1. KTlCl2 [P-3m1]: PET-MAD-S 1.6 (machine-learned potential) Hill shear modulus 9.69 GPa, Young's modulus (Voigt–Reuss–Hill average) 24.93 GPa, C11 28.26 GPa, C12 13.38 GPa, C13 14.14 GPa, C33 36.41 GPa
2. Cs2Pb2Cl3Br3 [P-4m2], at 4 GPa: HSE06 calculated band gap 1.9 eV; vs measured: CsPbBr1.5Cl1.5 (alloy, Pnma) at ambient pressure: band gap = 2.72 eV
3. InGa2AlO6 [Cm], +1.5% biaxial strain in the (001) plane, other dimensions held: HSE06@PBE calculated band gap 3.9 eV
4. IrPt [Pm-3m]: PBEsol E_f 0.4 eV/atom
5. HfSi4C3Ge2 [R3m]: rev-vdW-DF2 E_f 0.0 eV/atom
6. LaLuSc2O6 [P-3m1], +0.5% biaxial strain in the (0001) plane: CHGNet 0.3.0 (machine-learned potential) volume 14 A^3/atom
7. TiFeO3 [R3c]: PBE mass per unit volume 4.799 g cm⁻³, mean nearest-neighbor separation 1.935 angstrom, lattice parameter a 5.104 angstrom, length of lattice vector c 13.96 angstrom, closest interatomic contact involving iron 2.044 angstrom; vs measured: density = 4.9 g/cm³ (wangdaodeite (LiNbO3 type)), a = 5.124, c = 13.747 Å (LiNbO3-type, hexagonal setting, synchrotron powder XRD)
8. SiSnO4 [P-4m2]: HSE06@PBE calculated band gap 3.1 eV
9. cubic PbTiO3 [Pm-3m], started as Pmmm: PBE (remark: doubtful: it includes the strain energy of another functional's geometry) ΔE (vs. Pm-3m phase) -0.12 meV atom⁻¹
10. θ-tantalum nitride [P-6m2], at 3 GPa: PBEsol relative volume change -0.808 %
11. Ni3Pd [Fm-3m]: LDA magnetic moment per atom 0.5 μB per atom; vs measured: Ni0.75Pd0.25 (alloy, Fm-3m): saturation moment per atom = 0.59 μB
12. IrNi3Si4 [Cc], +1.6% uniaxial strain along [001]: PET-OMat-S (machine-learned potential) volume 13 A^3/atom
13. Al8PAs6Sb [Pmm2]: PET-OMAD-S (machine-learned potential) Hill shear modulus 35.74 GPa, Young's modulus (Voigt–Reuss–Hill average) 90.94 GPa
14. BaSrCd4As4 [P-3m1]: r2SCAN volume 27 A^3/atom
15. Cu2CdZrSe4 [I-42m]: PBEsol (remark: doubtful) CBM effective mass 0.74 m_0
16. MgSiSb2 [R-3m]: PBE near-Fermi-level density of states (DOS, window half-width ≈ 0.2 eV) 0.550 states/eV per atom, mean Fermi velocity ⟨v_F⟩ 6.998 10⁵ m/s, ΔE (vs. Pna21 phase) 107.9 meV atom⁻¹
17. H2CdSnO4 [Pm], on the lattice of H2CdGeO4: PBEsol mean nearest-neighbor separation 1.411 angstrom, Sn-site bond length averaged over the 6 nearest neighbours 2.033 angstrom
18. Sb4S3SeTe2, sheet, +4% uniaxial strain along a shortest lattice vector: PET-OMat-S (machine-learned potential) (remark: without LO-TO splitting) highest optical phonon frequency at Γ 239 cm⁻¹
19. MnZrO3 [R3c]: rigid-ion Morse (force field) (remark: not the ground state) volume 12 A^3/atom
20. InGa3As4 [P-43m]: r²SCAN+D4 (remark: without LO-TO splitting) highest optical phonon frequency at Γ 255 cm⁻¹
21. SiGe [P-6m2], +1% uniaxial strain along [11-20]: PBEsol lattice parameter a 3.905 angstrom, length of lattice vector c 6.434 angstrom, mass per unit volume 3.913 g cm⁻³, mean nearest-neighbor separation 2.379 angstrom, minimum first-shell coordination distance d_min of Si 2.364 angstrom, longest Si–X distance (X = first-shell neighbor) 2.402 angstrom
22. NbBGe2 [R3m], on the lattice of VBGe2: PBEsol near-Fermi-level density of states (DOS, window half-width ≈ 0.2 eV) 0.314 states/eV per atom, mean Fermi velocity ⟨v_F⟩ 6.728 10⁵ m/s
23. Y2CdSe4 [P3m1], at 1.5 GPa: HSE06 calculated direct gap E_g,dir 1.401 eV
24. rock-salt CrN [Fm-3m]: PBEsol (remark: not the ground state) C44 62.91 GPa, largest atomic spin magnetic moment 1.931 Bohr magnetons, isotropic aggregate V_S 3.800 km s⁻¹, elastic Debye temperature θ_D 621.8 K; vs measured: ordered moment = 2.4 μB (for Cr, in the orthorhombic phase below the Néel point, by neutron diffraction)
25. K2As2SnS6 [P-3]: SevenNet-0 (machine-learned potential) (remark: doubtful) volume 27 A^3/atom; vs measured: volume = 25.59 Å³/atom (293 K, diffraction)
26. NaAlTe2 [P3m1]: PBEsol volume 34 A^3/atom
27. Na2CoNiO4 [P-3m1], +1.6% biaxial strain in the (0001) plane: PBEsol magnetic moment per atom 0.1 μB per atom
28. AuBr (gold(I) bromide) [F-43m]: r2SCAN volume 30 A^3/atom; vs measured: AuBr (I41/amd): volume = 27.85 Å³/atom (diffraction)
29. Sc2AlP3 [P-6m2], at 2.5 GPa: PBEsol relative volume change -2.350 %
30. HfTiCSi [R3m], +1.5% biaxial strain in the (0001) plane: PBE calculated band gap 0.0 eV
31. Sr2CaF6 [Immm], +3.6% biaxial strain in the (001) plane: PBEsol strain energy E_s 14.77 meV atom⁻¹, mean in-plane normal stress in the tension-positive convention 4.182 GPa
32. KRbGe2O3 [R-3m]: LDA harmonic average of the effective mass of holes over crystal directions 0.217 m_0